1. rhombohedral B3N3H3F3 (space group R-3c, no. 167): r2SCAN+rVV10 energy separation between the two highest valence bands 0.00 eV
2. hexagonal FrLuO2 (space group P6_3/mmc, no. 194): r2SCAN+SOC energy separation of the spin-split valence bands 0.00 meV, linear spin-splitting coefficient for holes 0.00 eV Å, spin splitting of the conduction band 0.00 meV, spin-splitting coefficient α for conduction electrons 0.00 eV Å
3. La2MgNbO6 (space group R-3): r2SCAN me* (∥ ab) 11 m₀, electron m* (∥ c) 36 m₀
4. hexagonal MgNiAl9 (space group P6_3/mmc, no. 194): r2SCAN reflectivity at 450 nm 77 %, reflectivity at 550 nm 72 %, reflectivity at 633 nm 71 %, reflectivity at 650 nm 70 %
5. orthorhombic Ag2PtBr4 (space group Cmce, no. 64): r2SCAN+rVV10 theoretical VBM–CBM gap 1.52 eV
6. rhombohedral CrTa3(PO4)6 (space group R3, no. 146): r2SCAN+U elastic constant C11 147 GPa, elastic constant C12 25.2 GPa, elastic constant C13 51.2 GPa, elastic constant C33 76.1 GPa, elastic constant C44 60.5 GPa, elastic constant C14 -12.1 GPa
7. tetragonal TaNbMo6 (space group P4/mmm, no. 123): r2SCAN reflectivity at 450 nm 61 %, reflectivity at 550 nm 58 %, reflectivity at 633 nm 59 %, reflectivity at 650 nm 60 %
8. HfOs2 Laves phase: r2SCAN (remark: metallic, and in good metals electrons carry most of the heat) K/G 2.97, longitudinal sound velocity 4.73 km s⁻¹, speed of sound (transverse waves) 2.28 km s⁻¹, Debye velocity 2.56 km s⁻¹, T_Debye 300 K, κL,min 0.80 W/m-K [experimental value: Debye temperature = 318 K (polycrystal, calorimetric, low-temperature heat capacity)]